DFT results

r²SCAN+rVV10 predicts that Ni₈Zn (#139) has a shear modulus of 99 GPa and a Young's modulus of 259 GPa.
r2SCAN meta-GGA predicts that VO(PO4) (P4/n) has a volume of 11 Å³/atom. Experimentally, VO(PO4) (Pnma) has a volume of 11.87 Å³/atom (diffraction).
r2SCAN meta-GGA gives Ba3Er2O5Br2 (I4/mmm) a volume of 21 Å³/atom.
HSE06 with spin-orbit coupling gives Ag2CuPTe4 (I-4) a band gap with spin-orbit coupling in HSE06 of 0.33 eV, a split-off energy of the valence edge in HSE06 of 0.723 eV, a spin splitting at the valence edge in HSE06 of 23 meV, a linear coefficient of the valence edge's spin splitting in HSE06 of 0.60 eV Å, a share of Rashba's pattern in the valence edge's spins in HSE06 of 0.00 % and a share of the valence edge's spins on one axis in HSE06 of 50 %.
r2SCAN meta-GGA predicts that the Mg₇SiN₆(1 1 2) surface (#72) has an ionization energy of 3.5 eV.
r2SCAN meta-GGA gives the (112) surface of Dy2Rh2In (Immm) (remark: on (112), C next to Dy, H to Dy and Rh) a barrier to splitting adsorbed CH4 in r2SCAN of 1.03 eV, a barrier to splitting gaseous CH4 in r2SCAN of 0.783 eV, an energy of CH4's fragments side by side in r2SCAN of -0.17 eV and a transition-state energy for splitting CH4 in r2SCAN of 0.78 eV.
r2SCAN meta-GGA predicts that beta-BiTaO₄ has a shear modulus of 60 GPa and a Young's modulus of 151 GPa.
r2SCAN meta-GGA predicts that Fe₃Ni₁₃ (#187) has a bulk modulus of 211 GPa.
r²SCAN+rVV10 predicts that Co2TaTe2 (Pnma) has a formation energy of -0.3 eV/atom.
DFT (PBEsol) gives Zr₇N₈ (#2) a theoretical band gap of 0.0 eV.
r²SCANh predicts that Y₈Ti₄Sn₃SiO₂₈ (#10) has a theoretical band gap of 4.3 eV.
the study of a defect (r²SCAN+rVV10, against HSE06's band edges, with one trapped carrier's self-interaction removed) predicts that Cu on Cd's site in Hg2Cd3SeS4 (I-4m2) has a defect's formation energy in mid-gap, under the growth that favours it of 0.51 eV and a defect's formation energy in mid-gap on its cheapest site, under the growth that favours it of 0.51 eV.